Simulation summary

| Crystal | Space group | Case | Functional | Result | lab value |
|---|---|---|---|---|---|
| GaAlN2 | P3m1 | C substituting for N (site 8 of 8), 12.5% C | GGA-PBE | lattice constant a 3.168 Å; lattice constant c 20.91 Å; mean distance from the doped site to its 4 nearest neighbours 2.027 Å; change in volume per atom 1.469 % | - |
| AgCu7O4 | P2/m, monoclinic | - | GGA-PBEsol | lattice constant a 4.294 Å; lattice constant b 5.731 Å; lattice constant c 6.488 Å | - |
| gray selenium (Se) | - | - | PBE+D3(BJ) | lattice constant a 4.060 Å; lattice constant c 5.135 Å | a = 4.366, c = 4.959 Å (hexagonal, 298 K) |
| LaRhSi3 | I4mm, tetragonal | - | GGA-PBEsol | lattice constant a 4.239 Å; lattice constant c 9.795 Å; density 6.152 g/cm³; mean distance to the nearest neighbour 2.519 Å; shortest distance between two atoms 2.369 Å | a = 4.269, c = 9.836 Å (BaNiSn3-type tetragonal, 300 K, powder X-ray diffraction) |